Simulation summary

[PET-OMat-S+D3(BJ) (machine-learned potential)] alpha-cristobalite SiO2 (space group P41212): compression modulus = 17 GPa; vs lab value: bulk modulus = 16.4 GPa (single crystal, Brillouin scattering)
[DFT (PBEsol)] YCo₂Ge₂ (space group No. 139): a = 3.902 Å, lattice parameter c = 10.02 Å, volumetric mass density = 7.667 g/cc, average nearest-neighbor distance ⟨d_NN⟩ = 2.451 Å; vs lab value: a = 3.97, c = 10.06 Å (ThCr2Si2-type tetragonal, 300 K, powder x-ray diffraction)